cadmium zinc telluride CdZnTe2 (space group P-4m2) / HSE06 (remark: doubtful: it includes the strain energy of another functional's geometry) / ΔH_f -0.59 eV per atom
hafnium zirconium nitride Hf3ZrN4 (space group P4/mmm) / HSE06 / softest optical mode frequency at q = 0 (negative if unstable) 110.8 cm-1
strontium titanium oxide SrTiO3 (space group P2_1/m), -1.5% uniaxial strain along [001] / PBEsol / energy difference ΔE with respect to the unstrained lattice 0.696 meV/atom / applied uniaxial stress (σ > 0 for tension) -0.894 GPa
In (space group I4/mmm), -1% uniaxial strain along [001] / BLYP / N(E) within ~0.2 eV of E_F 0.550 states/eV per atom / average Fermi velocity 11.79 10⁵ m/s / ħω_p (directional average) 8.605 eV / Drude ħω_p (ab-plane component) 8.579 eV / Drude plasma frequency for light polarized along c 8.657 eV / ρ_0λ averaged over transport directions 8.690 10⁻¹⁶ Ω m² [lab value: unstrained In (I4/mmm): plasma energy = 10.9 eV (unrestricted Drude plus two-Lorentz fit)]